Computed values

At the DFT-PBEsol level, L12 Pt₃Ti shows a ν_VRH of 0.298, a vL (polycrystal) of 4.950 km s⁻¹, a polycrystalline transverse sound velocity of 2.655 km s⁻¹ and an elastic Debye temperature θD of 359.5 K. At the rev-vdW-DF2 level, Ga2PBr [R3m] shows a formation energy per atom of -0.3 eV per atom. According to DFT-PBE, hexagonal Co₁₆Y₄B₃C [P6̄m2] has an average volume per atom of 12 A^3/atom. At the DFT-PBE level, trigonal Co₂RuMnGe₂ [P3̄m1] shows a lattice parameter a of 4.075 Å, a lattice parameter c of 5.294 Å, a theoretical density of 9.145 g/cc and a ⟨dNN⟩ of 2.475 Å. At the DFT-PBE level, tetragonal CoMnSr₂O₆ [P4/mmm] shows a lattice parameter a of 3.805 Å, a lattice parameter c of 7.820 Å, a theoretical density of 5.648 g/cc, a ⟨dNN⟩ of 2.063 Å, a minimum first-shell coordination distance d_min of Co of 1.902 Å and a maximum first-shell bond length around cobalt of 1.991 Å. According to SevenNet-l3i5 (machine-learned potential), rhombohedral ordered In₀.₅Ga₁.₅O₃ [R32] has a formation energy per atom of -1.7 eV per atom. According to PBE+D3(BJ), hexagonal Cu₂Li [P6/mmm] has an average volume per atom of 12 A^3/atom. According to DFT-PBE, hexagonal perovskite NiRbCl₃ (under biaxial strain of -2.25% in the (0001) plane) has a lattice parameter a of 6.951 Å, a lattice parameter c of 6.015 Å, a theoretical density of 3.305 g/cc, a ⟨dNN⟩ of 2.623 Å, a minimum first-shell coordination distance d_min of Ni of 2.410 Å and a maximum first-shell bond length around nickel of 2.410 Å. In experiments on unstrained NiRbCl3 (P63/mmc), a = 6.955, c = 5.906 Å (diffraction). At the DFT-PBE level, rhombohedral ordered Zr₀.₅Ti₀.₅N [R3̄m] (under biaxial strain of -2.4% in the (0001) plane) shows a lattice parameter a of 3.064 Å, a lattice parameter c of 15.60 Å, a theoretical density of 6.560 g/cc, a ⟨dNN⟩ of 2.168 Å, a minimum first-shell coordination distance d_min of Zr of 2.256 Å and a maximum first-shell bond length around zirconium of 2.256 Å. According to PET-OMat-S (machine-learned potential), CoFe2O4 [Fd-3m] (at 5 GPa) has an average volume per atom of 10 A^3/atom. At the DFT-PBE level, ilmenite (FeTiO₃) (under biaxial strain of +1.2% in the (0001) plane) shows a (0001) out-of-plane strain of -1.160 %. According to DFT (LDA), SnGe9 [Imm2] (+1.6% uniaxial strain along [001]) has a DOS within ~0.2 eV of EF of 0.031 states/eV per atom, an E(ε) − E(0) of 1.608 meV atom⁻¹ and an applied uniaxial stress (σ > 0 for tension) of 1.355 GPa.